DFT results

According to LDA, the (11$\bar{2}$0) surface plane of NiLa$_2$Si$_3$ (P$\bar{6}$m2) (film 6.0 angstroms in thickness) has an electron work function of 3.67 eV. According to LDA, cubic SnBaO$_3$ has a calculated band gap of 1.13 eV. Measurements on it find a band gap of 3.1 eV (perovskite). At the LDA level, CdScMgSr (P4mm) shows a cell volume per atom of 25.7 Å^3/atom. At the LDA level, a neutral Mg vacancy (site 2 of 2) in MgZn2O3 (P3m1) (36-atom cell, from the pure elements) (remark: doubtful: it includes the strain energy of another functional's geometry) shows an E$_f$ of 9.24 eV. According to r2SCAN, a neutral Co vacancy in spinel CoCr2O4 (Fd-3m) (28-atom cell) has a calculated largest spacing between adjacent energy levels near the Fermi level of 1.236 eV and a calculated E$_{gap}$ (HOMO-LUMO) of 0.000 eV. In experiments on undoped CoCr2O4 (Fd-3m), the band gap is 2.5 eV (single crystal, 10 K, optical conductivity onset from reflectivity). At the optB88-vdW level, a free-standing 2D crystal of β-ZrNI (1-layer-thick film) shows an electron affinity (EA) of 4.70 eV. At the SCAN level, the (11-20) surface of HgZnSeTe (P3m1) (8.6 Å film) (remark: doubtful: it includes the strain energy of another functional's geometry) shows a surface energy γ of 0.20 J m⁻². At the LDA level, Fe$_{V}$ in VHfS$_4$ (P$\bar{3}$m1) (1 out of 4) shows a density of states within about 0.4 eV of the Fermi energy of 0.505 states/eV per atom, a spin polarisation near the Fermi level of 13.67 %, a total spin moment m$_s$ of the cell of 4.775 μ_B and a maximum spin magnetic moment on a single atom of 2.077 μ_B. According to PBE0, In$_4$SbP$_3$ (P$\bar{4}$3m) has a calculated band gap of 1.43 eV. According to PBEsol, PdMnGe (P$\bar{6}$2m) has a cell volume per atom of 14.3 Å^3/atom. As measured, PdMnGe (P-62m) has a volume of 15.17 Å³/atom (diffraction). At the PBE level, the (11$\bar{2}$0) surface plane of Zn$_2$SSe (R3m) (film 7.8 angstroms in thickness) (remark: doubtful: it includes the strain energy of another functional's geometry) shows a surface energy γ of 0.32 J m⁻². According to PBEsol, the (110) surface plane of L21 GaMnCo$_2$ (film 4.0 angstroms in thickness) has an average nearest-neighbour interatomic distance of 2.377 Å, a film thickness measured between the outermost atomic centers of 2.417 Å and a closest atom–atom distance of 2.355 Å. At the r²SCAN+rVV10 level, a sheet of tetradymite-type Sb2SeTe2 (R-3m) (3 layers) shows an electron affinity (EA) of 4.33 eV. According to LDA, the (110) surface plane of chalcopyrite GaCuS$_2$ (I$\bar{4}$2d) (film 9.5 angstroms in thickness) has a VBM depth below vacuum of 5.46 eV. According to PBEsol, the (100) surface of GeSi2C2Sn (Imm2) (6.2 Å film) has a calculated band gap of 0.00 eV. At the PBE level, a (100) film of CeFeSi (about 8 Å thick (on the ordered crystal's own axes), with Sn for the outermost Si) (remark: doubtful: the average over energy may be far from the value at the Fermi level itself, and can even change the other way) shows a density of states within about 0.2 eV of the Fermi energy of 1.205 states/eV per atom. At the rev-vdW-DF2 level, a free-standing 2D crystal of SnGeSe$_2$ (P2$_1$/m) (2 layers thick) shows a directional harmonic mean hole mass ⟨1/m$_h$*⟩⁻¹ of 0.263 m_0. According to r²SCAN+D3(BJ), a sheet of AuBr (P42/ncm) (2 layers) has a cleavage energy of 0.28 J m⁻². At the PW91 level, the (11$\bar{2}$0) surface plane of Mo$_2$Fe (P$\bar{3}$m1) (film 10.9 angstroms in thickness) shows an electron work function of 4.31 eV. According to MACE-MPA-0+D3(BJ) (machine-learned potential), O$_{N}$ (next to 1 In, 2 Sc and 3 Y) in InScY$_2$N$_4$ (I$\bar{4}$m2) (1 out of 16) has an energy of substitution of -3.42 eV. At the PBEsol level, neutral In$_{Ga}$ (site 3 of 4) in Ga$_2$InAsSb$_2$ (Cm) (supercell of 36 atoms) shows an average outward relaxation of the first-neighbor shell around the defect of 0.129 Å and a maximum atomic displacement in the host lattice of 0.135 Å. At the PET-OMat-S (machine-learned potential) level, Li$_{Pd}$ in Pd$_2$Pt$_3$ (C2/m) (1 out of 12) shows an energy of substitution of -1.36 eV. At the LDA level, the (100) surface of TiSi (Cmmm) (9.0 Å film) shows an electron work function of 4.08 eV. At the PBEsol level, neutral B$_{i}$ in Ru$_2$BaP$_2$ (I4/mmm) (supercell of 25 atoms) shows a density of states within about 0.4 eV of the Fermi energy of 0.368 states/eV per atom.